First-principles data

PBEsol run on hexagonal CdTe (P6_422, hexagonal), uniaxial strain ε = -1% along [0001] finished: V/N = 30.4 Å3/atom [lab value: unstrained CdTe (F-43m): volume = 34.01 Å³/atom (diffraction)]